Calculated properties

Crystal, Space group, System, Theory, Remark, Result, lab value
Cu3S2Se, P-6m2, -, SevenNet-l3i5 (machine-learned potential), -, volume 18.1 A^3/atom, -
Bi2Te3 (dibismuth tritelluride), "R-3m, rhombohedral", -, DFT (LDA), without LO-TO splitting, highest-frequency Γ mode without LO–TO splitting 145 cm⁻¹, "highest zone-centre phonon 134 cm⁻¹ (tetradymite, Raman spectroscopy)"
alpha-quartz silicon(IV) oxide, -, "(0001) biaxial strain, ε = -0.75%", PBE+D3(BJ), doubtful, hole effective mass (harmonic mean over directions) 3.247 m0, -
MnNiP, P-62m, +2.4% biaxial strain in the (10-10) plane, PET-OMat-S (machine-learned potential), -, volume 11.7 A^3/atom, -